| compound | space group | system | functional | remark | result | experiment |
|---|---|---|---|---|---|---|
| NaBaHgBi | F-43m | - | MS2 | doubtful | electron effective mass m* 0.16 m_e | - |
| CS2 | Cmce | at 1 GPa | HSE06+BSE | - | E_b (lowest direct exciton) 2.143 eV | - |
| rocksalt InTe | - | - | AM05 | - | atomic volume 30 Å^3/atom | volume = 29.22 Å³/atom (diffraction) |
| TlNbF8 | Amm2 | - | SevenNet-0 (machine-learned potential) | - | Voigt–Reuss–Hill shear modulus 16.84 GPa; Hill Young's modulus E_H 43.08 GPa; polycrystalline Poisson's ratio ν (Hill average) 0.279; longitudinal sound velocity v_l (polycrystalline) 3.293 km s⁻¹; transverse acoustic velocity v_T in polycrystalline form 1.823 km s⁻¹; elastic-constant Debye temperature T_D 246.7 K | - |
| Zn2RhAl3 | R-3m | at 10 GPa | GGA-PBEsol | - | N(E) within ~0.2 eV of E_F 0.277 states/eV per atom; Voigt–Reuss–Hill shear modulus 63.87 GPa; Hill Young's modulus E_H 167.9 GPa; elastic modulus C11 219.8 GPa; elastic modulus C12 79.36 GPa; elastic modulus C13 125.4 GPa | - |
| FeCoSi | Pnma | +1.2% biaxial strain in the (010) plane | HISS | - | N(E) within ~0.4 eV of E_F 0.289 states/eV per atom; DOS spin polarization near E_F -31.77 %; highest spin magnetic moment among all atomic sites 2.772 μB | - |
| Ga6NP4As | P3m1 | - | r²SCAN | - | bulk modulus K 91 GPa | - |
| Sc5PdIn4 | P4/mmm | on the lattice of Sc5PdGe4 | HSE | - | N(E) within ~0.2 eV of E_F 0.408 states/eV per atom | - |
| CuAl6 | I4/mmm | -1.5% biaxial strain in the (001) plane | GGA-PBEsol | - | atomic volume 15 Å^3/atom | - |
| CdBe2HgTe4 | I-42m | - | TPSS | - | computed smallest valence-to-conduction band gap at the same k-point 1.324 eV | - |
| CrAl3 | I4/mmm | +2% uniaxial strain along [001], other dimensions held | GGA-PBEsol | not the ground state | N(E) within ~0.2 eV of E_F 0.447 states/eV per atom; DOS spin polarization near E_F 13.78 %; highest spin magnetic moment among all atomic sites 2.140 μB; MAE per atom (> 0 for easy axis) 0.008 meV per atom; magnetocrystalline anisotropy energy per unit volume (positive values favor an easy axis) 0.090 MJ/m³; μ_orb of the most magnetic element -0.007 μB | - |
| CaLu2ZrO6 | R3 | - | GAM | - | E_form -3.0 eV/atom | - |
| BeCuGaSe3 | Cc | +1% biaxial strain in the (001) plane | GLLB-SC | - | electron effective mass m* 0.16 m_e | - |
| RbHgNO3Cl2 | P63/mmc | on the lattice of CsHgNO3Cl2 | SG4 | doubtful: it relaxed to a cell whose proportions differ from the given one's by over 8% | electron effective mass m* 1.03 m_e | - |
| ZrSPo | Pnma | - | rev-vdW-DF2 | - | computed bandgap 0.0 eV | - |
| FeCoMn | Pnma | +2% uniaxial strain along [010] | optB86b-vdW | - | computed bandgap 0.0 eV | - |
| CoPt7 | Fm-3m | +2% biaxial strain in the (001) plane | HISS | doubtful | atomic volume 15 Å^3/atom | - |
| Sn9Si7 | P3m1 | - | SevenNet-l3i5 (machine-learned potential) | - | elastic modulus C44 15.09 GPa; polycrystalline Poisson's ratio ν (Hill average) 0.340; estimated Vickers hardness (empirical correlation) 2.746 GPa; longitudinal sound velocity v_l (polycrystalline) 4.051 km s⁻¹; transverse acoustic velocity v_T in polycrystalline form 1.994 km s⁻¹; elastic-constant Debye temperature T_D 217.7 K | - |
| PtNi4 | I4/mmm | - | vdW-DF-C09 | - | net magnetic moment μ 0.5 Bohr magnetons per atom | - |
| Sc3CoGa | P63/mmc | - | mBEEF | doubtful: it includes the strain energy of another functional's geometry | E_form -0.3 eV/atom | - |
| Ga4Si3GeO14 | R-3m | - | mBJ | - | electron effective mass m* 0.38 m_e | - |
| Ba3O | Cmme | - | HSE | - | N(E) within ~0.2 eV of E_F 0.880 states/eV per atom; Voigt–Reuss–Hill shear modulus 5.22 GPa; Hill Young's modulus E_H 13.18 GPa; polycrystalline Poisson's ratio ν (Hill average) 0.261; longitudinal sound velocity v_l (polycrystalline) 2.260 km s⁻¹; transverse acoustic velocity v_T in polycrystalline form 1.284 km s⁻¹ | - |
| CrCo5 | Cmmm | - | GGA-PBEsol | doubtful | E_form 0.0 eV/atom | - |
| keatite (SiO2) | P43212 | -4.5% uniaxial strain along [110] | r²SCAN | - | electron effective mass m* 0.53 m_e | SiO2 (amorphous): electron mass = 0.5 m_e (film, tunnelling effective mass, thermally grown thin oxide, Fowler-Nordheim tunnelling) |